GeSi5N8 (Pm), -3.6% biaxial strain in the (100) plane; PBEsol; εs: 8.6
TiTaNbC3 (I4mm), +1.6% biaxial strain in the (001) plane, other dimensions held; PBEsol; density of electronic states g(E) within roughly 0.2 eV on either side of the Fermi level: 0.330 states/eV per atom; strain-induced change in total energy: 13.41 meV/atom; average in-plane stress (σxx + σyy)/2 (tensile > 0): 11.97 GPa
Sn₂SiGe₃ (Cm), [010] axis strained by +1.5%, remaining dimensions unchanged; r²SCAN; density of electronic states g(E) within roughly 0.4 eV on either side of the Fermi level: 0.079 states/eV per atom; strain-induced change in total energy: 1.910 meV/atom; uniaxial stress (+ tensile, − compressive): 1.722 GPa
CuAl2 (I4/mmm), -1.2% biaxial strain in the (001) plane; PBEsol; volume: 14.1 Å3/atom [observed: unstrained CuAl2 (I4/mcm): volume 14.96 Å³/atom (diffraction)]
PtInGa intermetallic (F-43m); PBEsol; B0: 115 GPa
Cs₂PdI₂F₄ (C2/m), under uniaxial strain of -0.5% in the [010] direction; PBEsol (remark: doubtful: the cell may not be fully relaxed); calculated band gap: 0.59 eV
GaAl₃B₂N₆ (P3m1), under 4 GPa pressure; PBEsol; unit-cell parameter a: 2.940 Å; unit-cell parameter c: 14.40 Å; crystallographic density Dx: 3.950 g/cm^3; nearest-neighbor distance averaged over all atoms: 1.719 Å; smallest first-neighbour distance of aluminum: 1.826 Å; maximum first-shell bond length around aluminum: 1.883 Å
Mo2SeS3, sheet, +0.8% biaxial strain in its plane; GFN1-xTB (tight binding) (remark: without LO-TO splitting); top zone-centre optical mode: 390 cm^-1
ZrBr₄ (zirconium bromide) (P2/c), (001) biaxial strain, ε = +3%; GW (G0W0 from PBE); calculated band gap: 4.90 eV
Cd₃SiS (P3m1); LDA; density of electronic states g(E) within roughly 0.2 eV on either side of the Fermi level: 0.391 states/eV per atom
Cd₂Zn₃O₅ (cadmium zinc oxide) (R3m); LDA; calculated band gap: 0.00 eV [observed: Cd0.4Zn0.6O (alloy, wurtzite, P63mc): optical gap 2.95 eV (direct, electrodeposited polycrystalline film, optical transmission)]
Ni₂BO₃F (Pnma); r²SCAN; max. atomic spin moment ms: 1.710 μB
LiF₂H (R-3m), (0001) biaxial strain, ε = +1%; revPBE+D3(BJ); calculated band gap: 8.26 eV
Ba₃MgSn₄O₁₂ (barium magnesium tin oxide) (Pmm2); PBE (remark: doubtful: it includes the strain energy of another functional's geometry); ΔHf: -2.04 eV atom⁻¹
Pb2TiSnO6 (I4mm); revPBE; me*: 0.83 m0
PtIr intermetallic (R-3m), in the unit cell of PtCu; LDA; density of electronic states g(E) within roughly 0.2 eV on either side of the Fermi level: 1.102 states/eV per atom; ⟨vF⟩: 5.717 10⁵ m/s
SnMoS2Se2 (P-6m2), +3% biaxial strain in the (0001) plane; rev-vdW-DF2; lowest optical phonon frequency at Γ (imaginary shown as negative): -66.52 cm^-1
HgZnS₂ (mercury zinc sulfide) (Cm); SevenNet-l3i5 (machine-learned potential); B0: 56 GPa
LiHS (Pmc2₁), under uniaxial strain of -1% in the [010] direction; TASK; calculated direct band gap: 4.941 eV
HgCdSe2 (P3m1), +1.5% shear strain between [1-100] and [0001]; PBEsol; lowest optical phonon frequency at Γ (imaginary shown as negative): 24.32 cm^-1
Sr₂HfTiO₆ (strontium hafnium titanium oxide) (Pmm2), under uniaxial strain of +2.25% in the [100] direction; PBEsol; me*: 1.26 m0
CuAu-ordered AlGaN₂; PBEsol; unit-cell parameter a: 3.142 Å; unit-cell parameter c: 4.424 Å; crystallographic density Dx: 4.741 g/cm^3; nearest-neighbor distance averaged over all atoms: 1.909 Å; smallest first-neighbour distance of aluminum: 1.895 Å; maximum first-shell bond length around aluminum: 1.895 Å
Al2InGaO6 (R3), +2% biaxial strain in the (0001) plane; LDA; calculated band gap: 2.46 eV
bcc Mo; r2SCAN+rVV10; density of electronic states g(E) within roughly 0.2 eV on either side of the Fermi level: 0.559 states/eV per atom; ⟨vF⟩: 8.422 10⁵ m/s; Voigt–Reuss–Hill shear modulus: 130.5 GPa; isotropic Young's modulus in the Voigt–Reuss–Hill (VRH) scheme: 338.9 GPa; stiffness matrix element C11: 505.0 GPa; stiffness matrix element C12: 167.2 GPa [observed: shear modulus 117 GPa (297 K), Young's modulus 324 GPa (wire), C11 460 GPa (single crystal, 293 K, ultrasonic), C12 176 GPa (bcc, single crystal, 298 K)]